Computed values

With DFT-PBEsol, we obtain for Ga2Mn2Si (P-3m1) (biaxial ε∥ = -3%, (0001) plane) a lattice parameter a of 3.877 Å, a lattice parameter c of 5.041 Å, a calculated density of 7.019 g/cm³, an average nearest-neighbor distance of 2.384 Å, a minimum first-shell coordination distance d_min of Si of 2.313 Å and a longest Si bond length in the first coordination shell of 2.313 Å.
With DFT-PBEsol, we obtain for Mo5Al3 (I4/mcm) (at 4 GPa) a volume of 14.8 Å³ per atom.
Calculations on W2TiMoSe8 (P3m1) with rev-vdW-DF2 yield a volume of 20.9 Å³ per atom.
With DFT-HSE06, we obtain for AgAlSe2 (silver aluminium selenide) (Pna21) a calculated VBM–CBM gap of 2.43 eV. As measured, AgAlSe2 (chalcopyrite, I-42d) has a band gap of 2.55 eV.
Calculations on InAlGa6SrBa (Imm2) (biaxially strained by +2% in the (010) plane, cell otherwise fixed) with DFT-r2SCAN yield an average nearest-neighbor distance of 2.839 Å, a minimum first-shell coordination distance d_min of In of 2.726 Å and a longest In bond length in the first coordination shell of 2.827 Å.
Calculations on SrZnO2 (strontium zinc oxide) (P4/mmm) with DFT-PBEsol (remark: without LO-TO splitting) yield an ω_max(Γ) of 482 cm-1.
With DFT-r2SCAN, we obtain for SnPbLi2S2Se2 (P2) (biaxial ε∥ = +1.5%, (001) plane) an elastic strain energy of 1.577 meV atom⁻¹ and a direction-averaged in-plane stress σip (positive for tension) of 0.757 GPa.
With vdW-DF3-opt1, we obtain for NiAu5P (P4/mmm) a near-Fermi-level density of states (DOS, window half-width ≈ 0.2 eV) of 0.590 states/eV per atom.
With DFT-PBEsol, we obtain for CrTa2Ge3C6 (P3m1) an elastic stiffness constant C13 of 94.37 GPa, an elastic stiffness constant C33 of 353.1 GPa, an elastic stiffness constant C44 of 52.38 GPa, a maximum site-projected spin moment of 1.305 μ_B, a VRH Poisson's ratio of 0.298 and a polycrystalline longitudinal sound velocity of 6.239 km s⁻¹.
Calculations on Fe3Ge (Fm-3m) (spin-restricted) with mBEEF yield a volume of 10.7 Å³ per atom. In experiments on Fe3Ge (P63/mmc), the volume is 12.21 Å³/atom (diffraction).
Calculations on C2H8MnN2O4Te2 (P21/c) (under an applied pressure of 8 GPa) with rVV10 yield a maximum site-projected spin moment of 4.081 μ_B.
Calculations on Cu3Co (P4/nmm) with DFT-PBEsol yield a bulk modulus K of 180 GPa.
Calculations on Au3LuAs2 (C2/m) (under an applied pressure of 5 GPa) with PET-OMat-S (machine-learned potential) yield a volume of 19.5 Å³ per atom.
With DFT (LDA), we obtain for TiPtO4 (Imm2) (remark: doubtful: it includes the strain energy of another functional's geometry) a ΔE vs. P2/m order of 12.37 meV atom⁻¹.
With DFT (LDA), we obtain for Au2La3Si4 (C2/m) a near-Fermi-level density of states (DOS, window half-width ≈ 0.2 eV) of 0.477 states/eV per atom.
Calculations on Al7Ti (Fm-3m) with PET-OMat-S (machine-learned potential) yield a bulk modulus K of 92 GPa.